Simulation summary

r2SCAN+rVV10 predicts that Sr3SnCl8 in No. 139 has a cell volume per atom of 27.7 Å³/atom. r2SCAN+U gives MgFe2PdO6 in No. 146 a cell volume per atom of 10.3 Å³/atom. r2SCAN meta-GGA gives Ca6V2N6H in No. 148 a cell volume per atom of 14.7 Å³/atom. r2SCAN meta-GGA predicts that Pd6In2Bi in P-62m has a cell volume per atom of 17.5 Å³/atom. r2SCAN meta-GGA gives Th2Rh6B in No. 225 a cell volume per atom of 16.1 Å³/atom. r2SCAN meta-GGA predicts that NiRu2Pt2 in I4/mmm has a cell volume per atom of 13.7 Å³/atom. r2SCAN meta-GGA predicts that Mg3Pd4As in R-3m has a cell volume per atom of 15.6 Å³/atom. r2SCAN+rVV10 predicts that La6PtTe2 in No. 189 has a cell volume per atom of 30.8 Å³/atom. r2SCAN+rVV10 gives Rb2CeNp2S6 in No. 12 a cell volume per atom of 30.6 Å³/atom. r2SCAN meta-GGA predicts that Ag3F2 in I4/mmm has a cell volume per atom of 14.0 Å³/atom. r2SCAN meta-GGA gives Mg5MnAg6 in No. 71 a cell volume per atom of 17.8 Å³/atom. r2SCAN+rVV10 gives Sr2MgCl6 in P21/c a cell volume per atom of 24.9 Å³/atom. r2SCAN meta-GGA predicts that Pr3SiN3Se2 in No. 148 has a cell volume per atom of 20.6 Å³/atom. As measured, it has a volume of 19.86 Å³/atom (diffraction). r2SCAN+rVV10 gives HfGeSe3 in No. 62 a cell volume per atom of 26.0 Å³/atom. r2SCAN meta-GGA gives U2NpN6 in No. 12 a cell volume per atom of 12.2 Å³/atom. r2SCAN meta-GGA predicts that Sc2MgIr in No. 123 has a cell volume per atom of 19.9 Å³/atom. r2SCAN meta-GGA gives ScTi2B6 in No. 191 a cell volume per atom of 9.0 Å³/atom. r2SCAN+U gives Rb3CoO3 in P63/m a cell volume per atom of 23.0 Å³/atom. r2SCAN meta-GGA gives TiPd2Zn in No. 59 a cell volume per atom of 14.6 Å³/atom. r2SCAN meta-GGA gives Sr2AgAu4Ge3 in No. 115 a cell volume per atom of 21.8 Å³/atom. r2SCAN+rVV10 predicts that C20H12Cl2HgN2 in No. 13 has a cell volume per atom of 12.0 Å³/atom. r2SCAN+U predicts that CaCuIrO5 in No. 2 has a cell volume per atom of 11.8 Å³/atom. r2SCAN+rVV10 gives C11H9Cl2NO2 in No. 2 a cell volume per atom of 10.7 Å³/atom. r2SCAN meta-GGA predicts that TiVCo in No. 38 has a cell volume per atom of 13.2 Å³/atom. r2SCAN meta-GGA gives Na3Al2(PO4)2F3 in No. 36 a cell volume per atom of 11.1 Å³/atom. r2SCAN+rVV10 predicts that PaBrCl3 in No. 12 has a cell volume per atom of 27.4 Å³/atom. r2SCAN meta-GGA predicts that ZrCuZn3 in No. 11 has a cell volume per atom of 15.2 Å³/atom. r2SCAN meta-GGA predicts that Sr3Mn2N4 in No. 52 has a cell volume per atom of 15.6 Å³/atom. r2SCAN meta-GGA gives K3TaF8 (potassium octafluorotantalate(V)) in No. 186 a cell volume per atom of 15.2 Å³/atom. Experiment gives it a volume of 15.53 Å³/atom (298 K, diffraction). r2SCAN+rVV10 gives K3Tm3NpS8 in No. 166 a cell volume per atom of 26.4 Å³/atom. r2SCAN meta-GGA gives Ca2Cu4GeP3 in No. 115 a cell volume per atom of 16.0 Å³/atom. r2SCAN+rVV10 gives Na2AcScTe4 in No. 10 a cell volume per atom of 32.6 Å³/atom.